| Formula | Space group | Case | Method | Remark | Result | experiment |
|---|---|---|---|---|---|---|
| tetragonal Mn2Sb | P4/nmm | - | PBE | - | heat of formation 0.06 eV/atom | formation enthalpy = -27 kJ/mol (give or take 0.015, at 298 K, by direct synthesis calorimetry) |
| cubic Al20V2La | Fd-3m | - | r²SCAN+D4 | - | longitudinal sound speed cl 7.47 km/s; shear-wave speed 4.45 km/s; Debye temperature θD 578 K | Debye temperature = 430 K (CeCr2Al20-type cubic, powder, calorimetric, heat capacity) |
| xenotime terbium phosphate | - | - | r²SCAN, under hydrostatic pressure | - | compression modulus 148 GPa | - |
| orthorhombic BeSiN2 | Pna21 | - | B3LYP | - | heat of formation -1.31 eV/atom | - |
| perovskite KMgF3 | Pm-3m | - | r²SCAN0 | - | lattice parameter a 3.956 Å | a = 4.01 Å (E2_1 (perovskite type)) |
| thenardite-type cadmium orthosilicate | - | - | MS2 | - | G (polycrystalline average) 43.1 GPa; isotropic modulus of elasticity E 116 GPa; Poisson's ratio (polycrystalline average) 0.347; elastic stiffness coefficient c11 189 GPa; elastic stiffness coefficient c12 69.5 GPa; elastic stiffness coefficient c13 134 GPa | - |
| orthoferrite SmFeO3 | - | - | PBE+U | 4f levels left out | calculated VBM–CBM gap 2.09 eV | optical gap = 2.06 eV |
| cubic titanium tetrabromide | Pa-3 | - | r²SCAN0 | - | calculated VBM–CBM gap 4.99 eV | - |
| KIn(TeO3)2 | Pnma | - | HSE06 | - | lattice parameter a 13.496 Å; lattice parameter b 5.833 Å; lattice parameter c 8.480 Å | a = 13.304, b = 5.834, c = 8.251 Å (298 K, diffraction, on the paper's own axes) |
| β-GaNi | - | - | r2SCAN | - | cohesive energy per atom 4.11 eV/atom | - |
| Heusler MnCo2Si | - | - | r²SCANh | - | lattice parameter a 5.577 Å | a = 5.66 Å (polycrystal, 295 K, X-ray diffraction) |
| natalyite (VNaSi2O6) | - | - | AM05 | - | atomic volume 10.8 A^3/atom | volume = 10.67 Å³/atom (diffraction) |
| tetragonal CoZr2 | I4/mcm | - | BLYP | - | atomic volume 19.2 A^3/atom | volume = 18.62 Å³/atom (diffraction) |
| monoclinic Li2WO6Te | P21/c | - | LAK | - | lattice parameter a 5.443 Å; lattice parameter b 13.161 Å; lattice parameter c 8.528 Å; ∠(a, c) 124.61 deg | - |
| KPb2Cl5 | P21/c | - | HSE06 | it relaxed far from the starting structure | compression modulus 17 GPa | - |
| gamma-nickel orthosilicate | - | - | BLYP | in its own antiferromagnetic order | net magnetization 0.00 μ_B/atom | - |
| ThSi2-type BaGe2 | I41/amd | on the HSE06 structure | HSE06 with spin-orbit coupling | - | calculated VBM–CBM gap 0.00 eV | BaGe2 (orthorhombic, Pnma): band gap = 1.0 eV |
| KAsSe2 | Cc | on the r2SCAN+rVV10 structure | G0W0 from PBE | - | calculated VBM–CBM gap 2.65 eV | - |
| PbTaSe2 | P-6m2 | - | BLYP | - | lattice parameter a 3.571 Å; lattice parameter c 9.697 Å | a = 3.447, c = 9.353 Å (295 K, powder X-ray diffraction) |
| monoclinic iron phosphorus trisulfide | C2/m | geometry optimized at the r²SCAN+rVV10 level | HISS | - | calculated minimum vertical gap between the valence and conduction bands 3.44 eV | - |
| hübnerite (manganese tungstate) | - | - | r²SCAN+D3 | D3 may have made this false | elastic stiffness coefficient c33 282 GPa; elastic stiffness coefficient c44 69.0 GPa; elastic stiffness coefficient c66 42.0 GPa | - |
| covellite copper(II) sulfide | - | - | revPBE+D3 | without LO-TO splitting | highest phonon wavenumber at q = 0 (without LO–TO splitting) 465 cm-1 | CuS (hexagonal covellite, P63/mmc): highest zone-centre phonon = 474.6 cm⁻¹ (powder, nanostructure, Raman spectroscopy) |
| akimotoite (magnesium metasilicate) | - | - | vdW-DF2 | - | elastic stiffness coefficient c33 328 GPa; elastic stiffness coefficient c44 84.7 GPa; elastic stiffness coefficient c66 133 GPa | C33 = 382 GPa (ilmenite structure, 298 K), C44 = 106 GPa (ilmenite structure, 298 K), C66 = 152 GPa (ilmenite, single crystal) |
| monoclinic Li2MoO6Te | P21/c | - | HSEsol | - | atomic volume 11.8 A^3/atom | volume = 12.17 Å³/atom (293 K, diffraction) |
| rhombohedral OsCa3LiO6 | R-3c | - | PBE+D3 | - | heat of formation -2.37 eV/atom | - |
| CdI2-type MgI2 | P-3m1 | - | HSE06 | - | calculated VBM–CBM gap 4.60 eV | - |
| monoclinic NbS2Cl2 | C2/m | - | PBE | it relaxed far from the starting structure | atomic volume 26.5 A^3/atom | volume = 21.75 Å³/atom (diffraction) |
| orthorhombic strontium hafnate | Pnma | - | r²SCAN+rVV10 | - | heat of formation -3.71 eV/atom | formation enthalpy = -426.26 kcal/mol (298 K) |
| orthorhombic silicon disulfide | Ibam | - | vdW-DF2 | - | calculated VBM–CBM gap 2.56 eV | - |
| Be4B | P4/nmm | - | PBE+D3 | - | G (polycrystalline average) 166 GPa; isotropic modulus of elasticity E 363 GPa; Poisson's ratio (polycrystalline average) 0.0936; elastic stiffness coefficient c11 408 GPa; elastic stiffness coefficient c12 -20.2 GPa; elastic stiffness coefficient c13 56.7 GPa | shear modulus = 135 GPa (ceramic, contains BeO and BeB2 impurities, some porosity), Poisson's ratio = 0.094 (ceramic, 1.5% voids) |
| Cs2Sb | Pnma | - | revPBE+D3 | - | atomic volume 48.2 A^3/atom | volume = 46.27 Å³/atom (diffraction) |
| cubic diamond (carbon) | - | - | PET-OMat, harmonic, on a structure that the potential relaxed and DFT didn't | - | transverse optical phonon frequency at the Γ point 1245 cm-1; wavenumber of the LO mode at the zone centre 1245 cm-1 | zone-centre TO phonon = 39.9 THz (diamond, degenerate LO-TO mode), zone-centre LO phonon = 1333 cm⁻¹ (diamond, 300 K) |